zinc-blende lithium fluoride(110) surface in F4̄3m | r²SCAN+rVV10 | surface energy 0.7 J/m² [lab value: LiF (Fm-3m): surface energy = 0.34 J/m² (experimental)]
AlO(NO₃) in Cmme | r²SCAN+rVV10 | formation energy -1.4 eV per atom
Mg₂SnGeP₄ in I4̄ | HSEsol | calculated least direct gap 2.11 eV | density 3.28 g/cm³ | energy above competing phases 19 meV/atom
MnCu₄Sn in F4̄3m | DFT (r2SCAN) | largest atomic moment 4.25 μB | magnetisation 0.00 T | size of the spin polarisation at Fermi level 0.00 % | lead of parallel spins over the best other order -54 meV per magnetic atom [lab value: ordered moment = 4.7 μB (for Mn, at 22 K, by neutron diffraction)]
CdAl₃Sb₅ in P2/c | r²SCAN+rVV10 | density 4.80 g/cm³ | energy above competing phases 50 meV/atom | cohesive energy 3.08 eV/atom | states at Fermi level 0.03 per eV per atom
KZnGaP₂ in I4̄m2 | hybrid DFT (HSE06) | calculated least direct gap 0.84 eV | calculated band gap with spin-orbit coupling 0.82 eV
ZrVZn in Pmma | DFT (r2SCAN) | formation energy -0.2 eV per atom
ScSbSe₂ in P2₁/m | r²SCAN+rVV10 | formation energy -1.2 eV per atom
NiCr₂ZrO₆ in Pca2₁ | r²SCAN+U | volume 10 Å³ per atom
Li2BeGeO4 in C2221 | r²SCAN+rVV10 | formation energy -2.4 eV per atom
Ni₃Pd₅Cu₄ in P4/mmm | DFT (PBEsol) | density 10.63 g/cm³ | energy above competing phases 30 meV/atom | states at Fermi level 0.77 per eV per atom
SrCoSb₂S₅ in C2/c | DFT (r2SCAN) | volume 23 Å³ per atom
Ba₈Mn₃Ta₄O₂₄ in P3̄m1 | r²SCAN+U | bulk modulus 133 GPa
NaZnBi in Pnma | r²SCAN+rVV10 | density 6.61 g/cm³ | energy above competing phases 11 meV/atom | cohesive energy 2.05 eV/atom | states at Fermi level 0.00 per eV per atom
Gd₂PdAuSe₅ in P2₁/m | r²SCAN+rVV10 | formation energy -1.2 eV per atom
BiMnF6 in C2/m | r²SCAN+U+rVV10 (remark: the magnetic order is undecided) | largest atomic moment 3.23 μB | magnetisation 0.47 T | lead of parallel spins over the best other order 0.0 meV per magnetic atom
GeMoO₄ in P2₁ | DFT (r2SCAN) | largest atomic moment 0.31 μB | magnetisation 0.00 T | size of the spin polarisation at Fermi level 0.00 %
Na₃AgPdPtSe₄ in Pmn2₁ | r²SCAN+rVV10 | shear modulus 16 GPa | Young's modulus 43 GPa
MgRu2O6 in P42/mnm | hybrid DFT (HSE06) | calculated band gap 1.4 eV
MgB₃N₃Se in P3̄ | hybrid DFT (HSE06) | calculated least direct gap 3.96 eV
CoNbF₆ in C2/c | r²SCAN+U | largest atomic moment 2.63 μB | magnetisation 0.22 T | lead of parallel spins over the best other order 12 meV per magnetic atom
C15 Laves phase CeIr₂, no spin | DFT (r2SCAN) | shear modulus 75.6 GPa | Young's modulus 203 GPa
Nb3N4 in C2/m | DFT (r2SCAN) | net magnetic moment 0.0 μB per atom
L12 Ni₃Ge | isotropic Eliashberg theory in PBEsol | superconducting temperature by isotropic Eliashberg theory 0.0 K
Zr₁₈Nb₅Mo₃Co₂ in P6̄m2 | DFT (r2SCAN) | formation energy -0.1 eV per atom
Co2HfGe in P63/mmc | DFT (r2SCAN) | formation energy -0.4 eV per atom
413 MAX phase AlTi₄N₃(101̄0) surface | DFT (r2SCAN) | surface energy 1.9 J/m²
Zr(HPO4)F2 in P-1 | r²SCAN+rVV10 | volume 13 Å³ per atom
Mn₃Te₄ in P4̄3m | DFT (r2SCAN) | density 4.93 g/cm³ | energy above competing phases 150 meV/atom | cohesive energy 3.05 eV/atom | states at Fermi level 0.43 per eV per atom
Ti₃Nb₂Mn₅ in R3m | DFT (r2SCAN) | calculated band gap 0.0 eV
Th₂COTe in I4̄m2 | DFT (r2SCAN) | shear modulus 35 GPa | Young's modulus 91 GPa
Nb₄GaC₃(101̄0) surface in P6₃/mmc | DFT (r2SCAN) | work function 3.8 eV